According to HSE06 hybrid DFT, ScCo2TaO6 (space group R3) (remark: doubtful: the cells may be in different spin or electronic states, so their differences needn't come from the stated change) has a net spin moment of 0.2 μ_B/atom. At the OFR2 level, ZrVSe4 (space group P2/m) shows a N(E) within ~0.2 eV of EF of 0.428 states/eV per atom, a spin polarisation in the vicinity of the Fermi level of 71.52 % and a largest local spin magnetic moment μ_spin of 1.329 Bohr magnetons. According to rMS-RPBEl, YMnGe2 (space group Cmcm) (remark: not the ground state) has a N(E) within ~0.2 eV of EF of 0.457 states/eV per atom, a spin polarisation in the vicinity of the Fermi level of -17.02 % and a largest local spin magnetic moment μ_spin of 2.308 Bohr magnetons. According to LDA (VWN), BaAg2Ge2 (space group I4/mmm) has a N(E) within ~0.2 eV of EF of 0.366 states/eV per atom. At the DFT (PBEsol) level, Mg2PtGaO6 (space group R3) shows a N(E) within ~0.2 eV of EF of 0.498 states/eV per atom. According to PET-OMAD-S+D3(BJ) (machine-learned potential), C6H10N22O4 (space group P-1) has a lowest optical phonon frequency at Γ (imaginary shown as negative) of 52.43 cm^-1. According to r2SCAN meta-GGA, LaCuSTe (space group R-3m) (on the lattice of YCuSTe) has a calculated VBM–CBM gap of 1.2 eV. According to DFT (PBEsol), C8O4Te2 (space group Pnnm) has a hole effective mass (harmonic mean over directions) of 0.604 m_0. At the mTASK level, LuV4Cu3O12 (space group Im-3) shows a net spin moment of 0.1 μ_B/atom. At the BEEF-vdW level, NiAlAsSe (space group R3m) (on the lattice of ZnAlAsSe) (remark: doubtful) shows a net spin moment of 0.3 μ_B/atom. According to DFT (PBEsol), L10 PtFe (+1.6% biaxial strain in the (001) plane) (remark: not the ground state) has a net spin moment of 0.0 μ_B/atom. When unstrained PtFe (P4/mmm) is measured, the net moment is 1.7 μB/atom. At the PET-OMAD-S (machine-learned potential) level, HfPtSe4 (space group P1) (remark: doubtful: it includes the strain energy of another functional's geometry) shows a formation energy of -0.8 eV per atom.